| Formula | Space group | Theory | Remark | Formation energy per atom [eV per atom] | experiment |
|---|---|---|---|---|---|
| zinc-blende BeSe | #216 | revPBE+D3 | - | -0.72 | - |
| B2 MgAg | - | revTPSS | - | -0.21 | formation enthalpy = -37 kJ/mol, or -0.19 eV/atom |
| CsCl-type ScAl | - | AM05 | - | -0.46 | - |
| tetragonal PtS | #131 | revTPSS | - | -0.24 | formation enthalpy = -82.5 kJ/mol (298 K) |
| pseudobrookite MgTi₂O₅ | - | MACE-MPA-0 (a learned potential that was trained on PBE), at its own relaxed structure and not DFT's | - | -2.94 | formation enthalpy = -2509 kJ/mol (298 K, NIST-JANAF thermochemical tables) |
| rhombohedral Cr₂(SO₄)₃ | #148 | PBEsol | - | -1.58 | formation enthalpy = -695.7 kcal/mol (298 K) |
| monoclinic Li₂In₂GeS₆ | #9 | rVV10 | - | -0.80 | - |
| antifluorite K₂Se | - | HSE06 | - | -1.20 | formation enthalpy = -375 kJ/mol, or -1.3 eV/atom (cubic) |
| tetragonal gamma-LiAlO₂ | - | vdW-DF2 | - | -3.14 | formation enthalpy = -1190 kJ/mol, or -3.08 eV/atom (298 K, Kubaschewski's thermochemical tables) |
| tetragonal LuAu₂ | #139 | r2SCAN+rVV10 | - | -0.92 | - |
| pyrochlore KOs₂O₆ | - | r2SCAN, corrected for spin-orbit coupling | - | -1.32 | - |
| A15 Cr₃Ga | - | r2SCAN | - | -0.01 | formation enthalpy = -0.122 eV per atom (give or take 0.019, by high-temperature direct synthesis calorimetry) |
| monoclinic Tl₂Te₃ | #9 | r2SCAN+D3 | D3 may have made this false | -0.19 | Tl2Te3 (C2/c): formation enthalpy = -90.2 kJ/mol, or -0.187 eV per atom (at 298 K, by electromotive force measurements) |
| m-LaVO₄ | - | revPBE+D3 | - | -2.92 | - |
| Cs2CdGe3Se8 | P212121 | r2SCAN | - | -0.76 | - |
| β-Ga₂Se₃ | #9 | HSE06 | - | -0.70 | Ga2Se3 (phase not stated): formation enthalpy = -406 kJ/mol (298 K, emf cell) |
| C15 LuIr₂ | - | r2SCAN+rVV10 | - | -0.86 | - |
| cubic Rb₂TeBr₆ | - | BEEF-vdW | - | -1.10 | - |
| hexagonal Fe₂BP₃O₁₂ | #176 | HSE06+D3 | - | -2.24 | - |
| orthorhombic CeNiC₂ | #38 | BLYP | - | -0.25 | - |
| trigonal CaZn₂N₂ | #164 | vdW-DF3-opt2 | - | -0.55 | - |
| polydymite (Ni₃S₄) | - | r2SCAN | - | -0.49 | formation enthalpy = -301.1 kJ/mol (298.15 K, assessed value in thermochemical tables) |
| H4B2O4 | P21/c | B3LYP | it relaxed far from the starting structure | -1.47 | H4B2O4 (phase not stated): formation enthalpy = -1410 kJ/mol, or -1.461 eV/atom (single crystal, 298.15 K, solution reaction calorimetry) |
| B2 TiCo | - | PBEsol | - | -0.40 | formation enthalpy = -82.6 kJ/mol (298 K, direct synthesis calorimetry) |